With r2SCAN, we obtain for trigonal Cr$_{3}$HfTi$_{2}$N$_{6}$ in P3m1 a density of states N(E) averaged over approximately E$_{F}$ ± 0.4 eV of 0.277 states/eV per atom, a spin polarisation in the vicinity of the Fermi level of -7.12 % and a largest on-site spin moment of 2.540 μ_B.

With LDA, we obtain for 6R-TaS$_{2}$ a density of states N(E) averaged over approximately E$_{F}$ ± 0.4 eV of 0.524 states/eV per atom.

With PBEsol, we obtain for Hf3Cu2Al7 in R-3m a density of states N(E) averaged over approximately E$_{F}$ ± 0.4 eV of 0.359 states/eV per atom, an arithmetic mean of the Voigt and Reuss shear moduli of 86.84 GPa, a VRH-averaged elastic modulus E of 212.0 GPa, a C$_{11}$ of 236.1 GPa, a C$_{12}$ of 60.75 GPa and a C$_{13}$ of 74.93 GPa.

With HSE06, we obtain for O substituting for N (site 5 of 6) in HfZr4NbN6 in P3m1 (1 in 18) a density of states N(E) averaged over approximately E$_{F}$ ± 0.4 eV of 0.277 states/eV per atom.

Calculations on monoclinic NiPt in P2/m with r2SCAN yield a density of states N(E) averaged over approximately E$_{F}$ ± 0.4 eV of 0.891 states/eV per atom, a spin polarisation in the vicinity of the Fermi level of -50.50 % and a largest on-site spin moment of 0.973 μ_B. Measurements on Ni0.5Pt0.5 (alloy, Fm-3m) find an ordered moment of 0.28 μB (for Ni, magnetic diffuse neutron scattering).

With r2SCAN, we obtain for an Ir$_{\mathrm{Co}}$ center (next to 6 Ge and 3 Hf) in hexagonal HfCoGe in P-62c (1-in-12 replacement) a density of states N(E) averaged over approximately E$_{F}$ ± 0.4 eV of 0.417 states/eV per atom.

Calculations on orthorhombic Mg$_{3}$PdGa in Pmmn with r2SCAN yield a density of states N(E) averaged over approximately E$_{F}$ ± 0.4 eV of 0.340 states/eV per atom.

With HISS, we obtain for a neutral Vac$_{\mathrm{Mo}}$ center (site 2 of 2) in hexagonal Nb$_{2}$Mo$_{3}$N$_{5}$ in P-6m2 (40 atoms/cell) a density of states N(E) averaged over approximately E$_{F}$ ± 0.4 eV of 0.256 states/eV per atom.